First-principles data

Crystal, Space group, System, Functional, Result, expt.
Li4H16PN3C4O12, P1, -, HSE06+D3, computed E_g 7.10 eV, -
Ga5AlN2P4, P3m1, -, hybrid DFT (HSE06), computed E_g 0.00 eV, -
HfSnS2Se2, P-3m1, -, r2SCAN-L, computed E_g 0.43 eV, -
potassium mercury titanium selenide K2HgTiSe4, I-42m, -, DFT (r2SCAN), mean atomic volume 27.8 Å^3/atom, -
sodium molybdenum fluoride Na2MoF6, P-31m, "biaxial ε_∥ = +1.5%, (10-10) plane", DFT (r2SCAN), mean atomic volume 13.4 Å^3/atom, -
AlB2-type CrB2, P6/mmm, -, hybrid DFT (HSE06), mean atomic volume 7.9 Å^3/atom, volume 7.82 Å³/atom (diffraction)
Ir-Pb compound IrPb, P63/mmc, -, RPA@r2SCAN, heat of formation 0.21 eV atom⁻¹, -
CO2 phase I, -, at 1.5 GPa, HSE06+D3, m_e* 0.70 mₑ, -